At the DFT (LDA) level, zinc blende Al0.67Sc0.33N doped with 16.7% Ga on the cation sites (stress-free, one quasi-random Al24Sc16Ga8N48 cell) (remark: the same calculation in HSE06 missed its lab check) shows a theoretical Eg (counting any defect levels) of 2.85 eV.

At the rev-vdW-DF2//r²SCAN+rVV10 level, Y(MeCp)3 adsorbed on α-cristobalite SiO2(101) with 4.9 single silanols per nm² (coverage 0.61 per nm², intact) (remark: the same calculation in r2SCAN+rVV10 missed its lab check) shows an E_slab+ads − E_slab − E_ads,free of -1.28 eV.

According to PBEsol ΔSCF on r²SCAN+rVV10 geometries, a C atom (in C2H6Ga; bonded to 3 H and Ga; one of 2 alike) of reacted GaMe3 (split into C2H6Ga (on As) and CH3 (on Ga)) on bare, unpassivated (110) GaAs (coverage 0.74 per nm²) (remark: not checked against measurements; other products may be lower) has a C 1s CLS (ref.: C bonded to 3 H and Ga in GaMe3 gas) of -0.88 eV.

At the DFT-r2SCAN level, Al_Zn–O_i in indium gallium zinc oxide (InGaZnO4) in P2/m, no. 10 (Ga and Zn ordered in rows, charge +1, C1 symmetry, local vibrational mode: the 2nd highest of 4, an asymmetric Ga-O-Al stretch) (remark: its lab check passed, but had no case like this; may lie within the host's longitudinal optical band) shows an isotopic shift in harmonic frequency when the defect's ¹⁶O is replaced by ¹⁸O of -7.2 cm^-1 and a Δω_harm (¹⁶O → ¹⁸O at an O site 1.82 Å from the defect Al) of -6.0 cm^-1.

According to HSE06 on r²SCAN geometries, an O atom (bonded to 3 Ga at 1.87 to 1.93 Å) (the lower in coupling of 2 such) in amorphous oxide of Ga and Zn in the atomic ratio 2:1 (defect-free, quenched sample 1) (remark: such values missed their lab check; a learned potential made the glass) has an oxygen-17 quadrupolar coupling C_Q of 5.76 MHz.

According to DFT-r2SCAN, Zn on Si's site next to interstitial O in diamond cubic Si in Fd-3m (charge 0) (remark: such values missed their lab check; one k-point can split like atoms by about 0.3 eV; the frozen core may make Si's shifts 10 to 20% too large) has an average change in silicon 2p binding energy from its perfect-crystal value for 2 atoms 2.2 Å from the defect center (initial-state approximation) of 1.08 eV, an average change in silicon 2p binding energy from its perfect-crystal value for 2 atoms 2.8 Å from the defect center (initial-state approximation) of -0.61 eV, an average change in silicon 2p binding energy from its perfect-crystal value for 2 atoms 3.6 Å from the defect center (initial-state approximation) of 0.31 eV, an average change in silicon 2p binding energy from its perfect-crystal value for 4 atoms 3.8 Å from the defect center (initial-state approximation) of -0.04 eV, an average change in silicon 2p binding energy from its perfect-crystal value for 4 atoms 4.1 Å from the defect center (initial-state approximation) of -0.11 eV and an average change in silicon 2p binding energy from its perfect-crystal value for 2 atoms 4.4 Å from the defect center (initial-state approximation) of -0.01 eV.

At the DFT-r2SCAN level, polar orthorhombic (Pca21) Hf0.5Zr0.5O2 with uncompensated vacancies on 1.56% of the O sites ((111) film at 0% biaxial strain, one quasi-random Hf16Zr16O63 cell) (remark: not checked against measurements) shows a theoretical Eg (counting any defect levels) of 1.76 eV.

According to r²SCAN+rVV10, HBr/anatase-TiO2(101) (coverage 5.2 nm⁻², clean starting surface) (1.16 nm² cell) has a mean net atomic charge (Bader) of added H with 1 O neighbors of 0.63 e and a d(H-O), mean for added H bonded to 1 O of 0.967 Å.

According to r²SCAN on r²SCAN+rVV10 geometries, a Si atom (in H7NSi3; bonded to 3 H and N, and to 2 W of the surface) of reacted trisilylamine (split into H8NSi3 (on W) and H (on W)) on bare W(110) (coverage 0.88 per nm²) (remark: other products may be lower) has a ground-state QTAIM charge of Si of 1.97 e, a Bader charge on Si in the core-hole state, including the charge of the hole of 1.03 e and a Bader electrons gained by the adsorbate upon core-hole creation (overestimates the charge transfer) of 1.05.

According to ωB97M-V//ωB97X-D3(BJ), removal of a neutral OH fragment from RuO(OH)2⁺ in vacuum to leave RuO(OH)⁺ (remark: not checked against measurements) has a dissociation energy at 0 K of 2.35 eV.

According to RPBE//rev-vdW-DF2, ligand dissociation Al(CH2CHCH2)(N(CH3)2)* → Al(CH2CHCH2)* + N(CH3)2* on the Al/Ni-terminated (110) facet of NiAl (remark: the saddle has no imaginary mode on a rigid slab) has an ETS − EIS, with the adsorbed reactant as initial state of 0.87 eV.

At the optB88-vdW//rev-vdW-DF2 level, adsorbed CH4 on Rh(211) (remark: the same calculation in rev-vdW-DF2 missed its lab check on binding energies) shows a free energy of adsorption with harmonic vibrational contributions at 200 °C and 10 Pa of 0.64 eV, a free energy of adsorption with harmonic vibrational contributions at 300 °C and 10 Pa of 0.81 eV and a free energy of adsorption with harmonic vibrational contributions at 400 °C and 10 Pa of 0.99 eV.

According to LAK on r²SCAN geometries, an In atom (bonded to 5 O; 3.91 Å from the defect) at an O vacancy holding one H (charge +1; as H on metal; the missing O was bonded to 2 In and 2 Zn; nearest metals Zn at 2.2 Å, In at 2.2 Å, Zn at 2.6 Å, Zn at 2.6 Å and In at 2.7 Å) in amorphous In-Ga-Zn oxide (In:Ga:Zn = 5:1:6) (remark: such values missed their lab check, which had only other elements; a learned potential made the glass) has a ¹¹⁵In NQCC (C_Q) of 193 MHz.

At the rev-vdW-DF2 level, AlBr3 in P21/c shows an atomic volume of 33.2 A^3/atom. In experiments on AlBr3 (P21/c), the volume is 33.86 Å³/atom (diffraction).

At the harmonic transition-state theory on RPBE//rev-vdW-DF2 level, the reaction Ru(EtCp)(dmpd)* → Ru(CH3C(CH)CHC(CH2)CH3)(EtCp)* + H* on Ru(0001) (dmpd: 2,4-dimethylpentadienyl) shows a log10(k_rev/s⁻¹) at 300 °C, per site at unit coverages of -12.8 and a log10 of the reaction probability per incident gas molecule at 300 °C of -17.5.

At the ωB97M(2)//PBE0-D3(BJ) level, the gas-phase reaction TiCp(NMe2)3 → TiCpH(NMe2)2 + MeN=CH2 (remark: not checked against measurements) shows a ΔH(298 K) of reaction of 173.7 kJ mol⁻¹.